{"formula": "rhombohedral B4C", "sg": "R-3m", "case": "neutral B vacancy (next to 6 B), 60-atom cell, C-rich", "xc": "DFT (r2SCAN)", "defect formation enthalpy ΔH_f [eV]": 5.41}
{"formula": "intermetallic Co3Au", "sg": "Pm-3m", "xc": "DFT (PBEsol)", "unit-cell parameter a [Å]": 3.642, "volumetric mass density [g/cm^3]": 12.85, "average nearest-neighbour interatomic distance [Å]": 2.575, "min. internuclear distance [Å]": 2.575}
{"formula": "Ga2SeS", "sg": "C2/m", "xc": "r2SCAN+D3(BJ)", "unit-cell parameter a [Å]": 15.95, "length of lattice vector b [Å]": 3.678, "c-axis length [Å]": 6.355, "volumetric mass density [g/cm^3]": 4.509, "average nearest-neighbour interatomic distance [Å]": 2.364, "conventional-cell β [°]": 98.03}
{"formula": "InGa2AsSb2(11-20) surface", "sg": "P3m1", "case": "6.5 Å thick", "xc": "PBE+D3(BJ)", "remark": "doubtful: the gap is so narrow that the bands may be crossed or inverted", "calculated lowest direct bandgap [eV]": 0.490}
{"formula": "BiPO4 (bismuth(III) phosphate)", "sg": "Cmcm", "xc": "HSE06@PBE", "calculated lowest direct bandgap [eV]": 5.531}
{"formula": "MgZnSn2O6 (magnesium zinc tin oxide)", "sg": "R3", "xc": "DFT (PBEsol)", "direction-averaged hole mass m_h (harmonic mean) [mₑ]": 1.996, "VRH shear modulus G [GPa]": 64.26, "Hill-averaged Young's modulus [GPa]": 169.6, "elastic constant C11 [GPa]": 290.1, "elastic constant C12 [GPa]": 136.2, "elastic constant C13 [GPa]": 91.15}
{"formula": "KCaCO3F", "sg": "P-6m2", "case": "Na substituting for K, 1 in 4", "xc": "DFT (PBE)", "unit-cell parameter a [Å]": 5.141, "c-axis length [Å]": 4.434, "average distance from the dopant site to its 9 nearest neighbors [Å]": 2.804, "atomic volume change ΔΩ/Ω_0 [%]": -2.359}
{"formula": "intermetallic NbMo(010) surface", "sg": "Cmmm", "case": "9.2 Å thick", "xc": "DFT (PBE)", "calculated electronic band gap [eV]": 0.00}
{"formula": "rock-salt ScC", "sg": "Fm-3m", "xc": "DFT-LDA", "near-Fermi-level density of states (DOS, window half-width ≈ 0.4 eV) [states/eV per atom]": 0.730}
{"formula": "zircon-type BNbO4", "xc": "HSE06@PBE", "calculated max. energy gap near E_F [eV]": 4.699, "calculated E_LUMO − E_HOMO [eV]": 4.699}
{"formula": "AuIn", "sg": "P4/mmm", "xc": "DFT (PBEsol)", "formation enthalpy [eV atom⁻¹]": -0.15, "experiment": "AuIn (phase not stated): formation enthalpy -10.8 kcal/mol (298.15 K)"}
{"formula": "GeSi5", "sg": "Imm2", "xc": "PET-MAD-S 1.6 (machine-learned potential)", "atomic volume [Å³/atom]": 20.6}
{"formula": "Pt3SeS5", "case": "free-standing 2D crystal", "xc": "hybrid DFT (HSE06)", "remark": "doubtful", "valence band maximum below the vacuum level [eV]": 7.00}
{"formula": "intermetallic CoCuAl(110) surface", "sg": "F-43m", "case": "3.9 Å thick", "xc": "DFT (PBEsol)", "electron work function [eV]": 4.37}
{"formula": "D03 Mg3Pr", "xc": "MACE-MPA-0 (machine-learned potential)", "remark": "not the ground state", "atomic volume [Å³/atom]": 25.4, "experiment": "volume 25.48 Å³/atom (diffraction)"}
{"formula": "In4NAs3", "sg": "R3m", "xc": "PET-OMAD-S (machine-learned potential)", "atomic volume [Å³/atom]": 24.8}
{"formula": "Rb2Sn2O3 (rubidium tin oxide)", "sg": "R-3m", "xc": "DFT (PBE)", "atomic volume [Å³/atom]": 24.6, "experiment": "volume 23.07 Å³/atom (diffraction)"}
{"formula": "GeSi5N8", "sg": "I-4", "xc": "DFT (PBE)", "unit-cell parameter a [Å]": 6.558, "c-axis length [Å]": 6.605}
{"formula": "defect chalcopyrite CdAl2Te4", "case": "Li incorporated on the Cd sublattice, 1 out of 5", "xc": "DFT (PBE)", "energy of substitution [eV]": 0.01}
{"formula": "ZnS (zinc(II) sulfide)", "sg": "P42/mnm", "case": "(001) surface plane, 11.4 Å thick", "xc": "PBE+D3(BJ)", "calculated electronic band gap [eV]": 2.45, "experiment": "bulk ZnS (sphalerite, F-43m): band gap 3.6 eV (at Γ)"}
{"formula": "LuRuB4", "sg": "Pbam", "case": "(010) surface, 17.1 Å film", "xc": "DFT (r2SCAN)", "electron work function [eV]": 4.49}
{"formula": "ZnPS3", "sg": "C2/m", "case": "neutral Zn antisite on the P site, supercell size: 30 atoms", "xc": "revPBE+D3(BJ)", "calculated max. energy gap near E_F [eV]": 0.972, "calculated E_LUMO − E_HOMO [eV]": 0.000, "experiment": "undoped ZnPS3 (C2/m): band gap 3.3 eV (optical absorption)"}
{"formula": "RuAl2N3 (ruthenium aluminum nitride)", "sg": "Pmmn", "case": "(010) surface plane, 8.3 Å thick", "xc": "DFT (PBEsol)", "electron work function [eV]": 3.96}
{"formula": "Ge2PbC3", "sg": "P3m1", "case": "B incorporated on the Ge sublattice (site 2 of 2), 1 out of 8", "xc": "vdW-DF-cx", "near-Fermi-level density of states (DOS, window half-width ≈ 0.4 eV) [states/eV per atom]": 0.091}
{"formula": "Si (elemental silicon)", "case": "(001) surface plane, 16.3 Å layer with hydrogen surface passivation", "xc": "HSE06@PBE", "calculated lowest direct bandgap [eV]": 1.516, "experiment": "bulk Si (Fd-3m): smallest direct gap 3.48 eV"}
{"formula": "WVS3Se", "sg": "P3m1", "case": "neutral vacant vanadium site, 24-atom host supercell, chemical potentials taken from the elemental phases", "xc": "DFT (r2SCAN)", "remark": "doubtful: it includes the strain energy of another functional's geometry", "defect formation enthalpy ΔH_f [eV]": 5.90}
{"formula": "Si3GeO8", "sg": "C2", "case": "Al incorporated on the Si sublattice (site 1 of 2), 1 out of 12", "xc": "hybrid DFT (HSE06)", "calculated max. energy gap near E_F [eV]": 5.865, "calculated E_LUMO − E_HOMO [eV]": 0.623, "total magnetization of the cell [Bohr magnetons]": 1, "maximum local spin moment [Bohr magnetons]": 0.217}
{"formula": "SiO2 (silicon dioxide)", "sg": "C2", "case": "Al incorporated on the Si sublattice (site 2 of 3), 1 out of 8", "xc": "DFT (PBEsol)", "total magnetization of the cell [Bohr magnetons]": 1, "maximum local spin moment [Bohr magnetons]": 0.129}
{"formula": "intermetallic ThFe4Al8", "sg": "C2/m", "case": "neutral vacant Al site (14-fold site), 26-atom host supercell, chemical potentials taken from the elemental phases", "xc": "DFT (r2SCAN)", "defect formation enthalpy ΔH_f [eV]": 2.28}
{"formula": "TiSi (titanium monosilicide)", "case": "(100) slab, ca. 11 Å thick, outermost titanium exchanged for zirconium", "xc": "DFT (PBEsol)", "remark": "doubtful", "near-Fermi-level density of states (DOS, window half-width ≈ 0.2 eV) [states/eV per atom]": 0.574}
{"formula": "Cd4Te3S", "sg": "Pm-3m", "xc": "PET-OMat-S (machine-learned potential)", "VRH shear modulus G [GPa]": 23.06, "Hill-averaged Young's modulus [GPa]": 59.82, "Γ-point frequency of the computational cell's topmost phonon branch [cm-1]": 128.6, "VRH Poisson's ratio": 0.297, "longitudinal wave speed c_L in a polycrystal [km/s]": 3.467, "transverse acoustic velocity v_T in polycrystalline form [km/s]": 1.864}
{"formula": "CaMgS2 (calcium magnesium sulfide)", "sg": "R-3m", "xc": "DFT-LDA", "atomic volume [Å³/atom]": 19.3}